Calculated properties

Li4Sn5O12 (C2/c) by r²SCAN+U → r2SCAN+U phonon thermal conductivity in the a direction at room temperature from Boltzmann transport theory 6.16 W/m-K, b-axis lattice thermal conductivity κ_l at room temperature from Boltzmann transport theory at the r²SCAN+U level 5.01 W/m-K, c-axis lattice thermal conductivity at room temperature from the Boltzmann transport equation with r2SCAN+U 3.83 W/m-K, largest principal value of the r2SCAN+U BTE lattice thermal conductivity tensor at room temperature 6.68 W/m-K, phonon mean free path at 50% cumulative lattice thermal conductivity at room temperature (BTE, r2SCAN+U) 36.6 nm, average κ_L at room temperature without isotope scattering (r2SCAN+U, phonon BTE) 5.24 W/m-K
Hf2N2S (#71) by HSE06 hybrid DFT → theoretical smallest direct gap 3.20 eV
double perovskite Sr2CuTeO6 by Boltzmann equation in r²SCAN+U → relative contribution of phonon coherences to the lattice thermal conductivity at room temperature (BTE, r2SCAN+U) 13.00 %, mean relative phonon linewidth at room temperature (BTE, r2SCAN+U) 4.00 %
CuS2 (#58) by linear response in r²SCAN → λ 0.42; vs measured: CuS2 (Pa-3): electron–phonon coupling constant 0.47 (by McMillan's formula, from Tc and the Debye temperature)
antiperovskite Ti3TlN by r2SCAN meta-GGA → bulk modulus B 153 GPa
CuZn2InSe4 (#121) by AMSET without the carriers' screening of phonons (r²SCAN's bands fitted to HSE06's, with spin-orbit coupling) → POP share of the total electron scattering rate at 600 K (pure crystal) 96 %, ratio of the maximum n-type power factor along the best axis to the worst-axis power factor at the same carrier concentration (AMSET, 600 K) 1.1, AMSET-calculated best-axis power factor (PF) at 600 K, maximized over electron concentration 5.9 μW/(cm K²), electrical conductivity at an electron concentration of 10¹⁹ cm⁻³ and 600 K (AMSET) 273 S/cm, electron drift mobility μ computed using AMSET at a carrier density of 10¹⁹ cm⁻³ and 600 K 171 cm²/Vs
CuGe2As3 (#9) by r2SCAN meta-GGA → bulk modulus B 72 GPa
Co13Ga3 (#38) by r2SCAN meta-GGA → E_p,mid/E_p,max of the three principal plasma energies 1, fraction of incident solar radiation absorbed by a flat surface 33 %, daylight transmittance at a film thickness of 200 nm 0.00 %, localised surface plasmon Q factor (−ε_1/ε_2) for 555 nm light 0.44, 555 nm reflectivity 62 %, absolute reflectance anisotropy between polarizations at 555 nm 1 points
Zn3Te2Se (#9) by r²SCAN's bands fitted to HSE06's (with spin-orbit coupling) → energy gap E_g of the band structure used, at the HSE06+SOC level 1.84 eV
ScRhGa3 (#62), (001) surface by r2SCAN meta-GGA → work function φ 3.71 eV
TaNb2B2 (#127), wavelength: 633, thickness: 10 by r²SCAN, for the best-conducting or the mean polarisation (remark: above a zero of ε1 at 1.52 eV that is too damped to count) → energy of the lowest-lying plasmon mode for the most conducting or the mean polarization 22.36 eV
Li3Pd4Sb (I4/mmm), (100) surface by r2SCAN meta-GGA → γ_surf 0.99 J m⁻²
Sn3Te4 (#166) by r2SCAN meta-GGA → bulk modulus B 23 GPa
CrP (#62) by r2SCAN meta-GGA → mean atomic volume 13.9 Å^3/atom; vs measured: volume 12.47 Å³/atom (diffraction)
CdZn2S3 (#9) by r2SCAN meta-GGA → mean atomic volume 21.3 Å^3/atom
LaAl (#63), (100) surface by r²SCAN+rVV10 → γ_surf 1.20 J m⁻²
B-Ta2O5 (C2/c) by r²SCAN+rVV10 → magnetic moment 0.00 Bohr magnetons per atom
Ag2MgMnO4 (#13), temperature: 300 by Boltzmann equation in r²SCAN → mean relative phonon linewidth at room temperature (r2SCAN) 0.8 %, r2SCAN BTE coherent share of κ_lat at room temperature 2.14 %
luzonite-type In3GaAs4 (#215), gap: own, wavelength: 193, period: 100, width: 30, height: 150 by r²SCAN with the gap of VASP's r²SCAN+rVV10, with independent particles → thin-film refractive index (n) at λ = 193 nm 1.24, k_film(193 nm) 2.50
CuAl5Te8 (#111) by HSE06 hybrid DFT → theoretical smallest direct gap 1.74 eV
CaV3O5 (Cmcm), start: HSE06 by G0W0 from HSE06 → bandgap from single-shot GW on top of HSE06 1.06 eV, G0W0/HSE06 lowest spin-allowed direct bandgap 1.08 eV, spin splitting of the conduction band edge (HSE06+G0W0) 0.00 eV, energy separation between spin-up and spin-down valence band maxima from one-shot GW on HSE06 0.00 eV
Nd2GeBr2 (#164) by HSE06+D3 → formation energy per atom -1.65 eV per atom
ZnAlSbTe (#31), temperature: 300, mass of: Al, mass: 200.6 by Boltzmann equation in r²SCAN+rVV10, with Al's mass set to 200.6 → share of κ_lat due to interband phonon tunnelling at room temperature (r2SCAN, Boltzmann equation, mass substitution on one element) 0.52 %, relative weight of four-phonon processes in the scattering of heat-conducting phonons at room temperature after changing the mass of one atomic species (r2SCAN Boltzmann transport) 11.1 %, phonon mean free path at 50% cumulative lattice thermal conductivity at room temperature (BTE, r2SCAN, one element's mass changed) 210.7 nm, lattice thermal conductivity along the a axis at room temperature from the Boltzmann transport equation in r2SCAN with the atomic mass of one element changed 12.07 W/m-K, κ_L along b at room temperature (r2SCAN, phonon BTE, modified mass for one element) 9.85 W/m-K, c-axis lattice thermal conductivity at room temperature from the Boltzmann transport equation in r2SCAN with the atomic mass of one element altered 9.91 W/m-K
BaCdSbF (P4/nmm), temperature: 300, mass of: Cd, mass: 65.4 by Boltzmann equation in r²SCAN+rVV10, with Cd's mass set to 65.4 → share of κ_lat due to interband phonon tunnelling at room temperature (r2SCAN, Boltzmann equation, mass substitution on one element) 3.25 %, relative weight of four-phonon processes in the scattering of heat-conducting phonons at room temperature after changing the mass of one atomic species (r2SCAN Boltzmann transport) 8.2 %, phonon mean free path at 50% cumulative lattice thermal conductivity at room temperature (BTE, r2SCAN, one element's mass changed) 18.5 nm, lattice thermal conductivity along the a axis at room temperature from the Boltzmann transport equation in r2SCAN with the atomic mass of one element changed 3.28 W/m-K, κ_L along b at room temperature (r2SCAN, phonon BTE, modified mass for one element) 3.28 W/m-K, c-axis lattice thermal conductivity at room temperature from the Boltzmann transport equation in r2SCAN with the atomic mass of one element altered 2.05 W/m-K